Computed values

Q: What does DFT (PBEsol) give for alpha-CaGe$_{2}$?
A: The cell volume per atom is 23.1 Å^3/atom.

As measured, CdS (F-43m) has a volume of 24.81 Å³/atom (diffraction).
Task: estimate the PBE+D3(BJ) result for hawleyite (CdS).
Answer: cell volume per atom 25.6 Å^3/atom

Q: What does DFT (r2SCAN) give for Cu$_{2}$In$_{2}$S$_{3}$Se (space group C2) (ε_[010] = +1%, uniaxial)?
A: The cell volume per atom is 22.0 Å^3/atom.

Task: estimate the DFT-LDA result for Pt3Pd4NiSi8 (space group Pm) (+1.5% uniaxial strain along [100]).
Answer: cell volume per atom 14.2 Å^3/atom

Q: What does PET-OMat-S (machine-learned potential) give for Mo$_{3}$Fe$_{3}$AlGe (space group Pm) (+0.8% (010) biaxial strain)?
A: The cell volume per atom is 14.0 Å^3/atom.

Q: What does Stillinger-Weber (force field) give for Hg2SeTe (space group R3m) (+2% uniaxial strain along [0001])?
A: The cell volume per atom is 31.1 Å^3/atom.

Q: What does r2SCAN+D3(BJ) give for In5Ga3S8 (space group P3m1)?
A: The cell volume per atom is 24.4 Å^3/atom.

Q: What does DFT (PBEsol) give for BaHg$_{2}$Si$_{2}$Se$_{7}$ (space group Pc)?
A: The cell volume per atom is 28.8 Å^3/atom.

Q: What does DFT (PBEsol) give for KLaTi$_{2}$O$_{6}$ (space group Pmm2)?
A: The cell volume per atom is 11.8 Å^3/atom.

Task: estimate the GFN1-xTB (tight binding) result for Ga$_{3}$AlAs$_{4}$ (space group P-4m2) (+1% (001) biaxial strain).
Answer: cell volume per atom 23.7 Å^3/atom

Q: What does revTPSS give for Li$_{2}$TiTeO$_{6}$ (space group R3)?
A: The cell volume per atom is 10.0 Å^3/atom.

Q: What does DFT (PBE) give for TmFe2Co4Sn6 (space group Immm)?
A: The cell volume per atom is 16.9 Å^3/atom.